At the GGA-PBEsol level, wurtzite ZnTe (P63mc) shows a volume of 28 Å³/atom. Experimentally, it has a volume of 27.59 Å³/atom (diffraction).
At the PET-OMat-S (machine-learned potential) level, cubic TiPtAl₂ (Fm3̄m) (using the TiNiAl₂ cell parameters) shows a longitudinal speed of sound in a polycrystal of 5.516 km/s, a transverse speed of sound in a polycrystal of 2.602 km/s and an elastic Debye temperature of 360.5 K.
At the revPBE+D3(BJ) level, Mg3ZnO4 (R-3m) (remark: doubtful: the cell isn't fully relaxed) shows a volume of 10 Å³/atom.
At the BLYP level, rhombohedral BiIn₃O₆ (R3) shows an electron effective mass of 1.06 m_e.
According to GGA-PBEsol, MnCr2O4 (F-43m) has a largest spin moment on one atom of 3.798 μB.
At the GLLB-SC level, CaZn3S4 (P3m1) shows an electron effective mass of 0.23 m_e.
According to PBE+D3(BJ), hexagonal ordered W₀.₅Mo₀.₅SSe (P6̄m2) has a volume of 18 Å³/atom.
At the HSE06@PBE level, tetragonal ordered PbHf₀.₅Zr₀.₅O₃ (P4/mmm) (under 4 GPa) shows a theoretical band gap of 3.5 eV.
According to r²SCAN, orthorhombic Nb₂O₅ (Pmmn) ((010) biaxial strain, ε = +0.75%) has a longest distance from O to its first shell of neighbours of 2.192 Å and a strain normal to the (010) plane of -0.606 %.
At the MACE-MPA-0 (machine-learned potential) level, Cu4In3GaO8 (P-3m1) (-0.75% biaxial strain in the (0001) plane) shows a volume of 13 Å³/atom.
According to GGA-PBEsol, tetragonal LiScO₂ (I4₁/amd) has a theoretical band gap of 3.9 eV.
According to GGA-PBEsol, tetragonal K₂PdF₄ (I4/mmm) has a lattice constant a of 4.307 Å, a lattice constant c of 12.75 Å, a density of 3.659 g/cm³ and a mean distance to the nearest neighbour of 2.227 Å.
At the PBE+D3(BJ) level, orthorhombic ordered Cd₀.₇₅Hg₀.₂₅S₀.₅Se₀.₅ (Pmm2) ((100) biaxial strain, ε = +1.5%) shows an energy relative to the unstrained cell of 2.971 meV/atom and a mean in-plane stress, positive in tension of 1.151 GPa.
According to GGA-PBE, zinc-blende Si₀.₅Ge₀.₅ has a bulk modulus of 75 GPa.
At the DFT-LDA level, Mg6SeTe5 (Cmmm) (+0.8% biaxial strain in the (001) plane) shows an energy relative to the unstrained cell of 1.130 meV/atom and a mean in-plane stress, positive in tension of 0.859 GPa.
According to GGA-PBE, cubic Mg₃FePt₂ (Fd3̄m) has a formation energy of -0.5 eV/atom.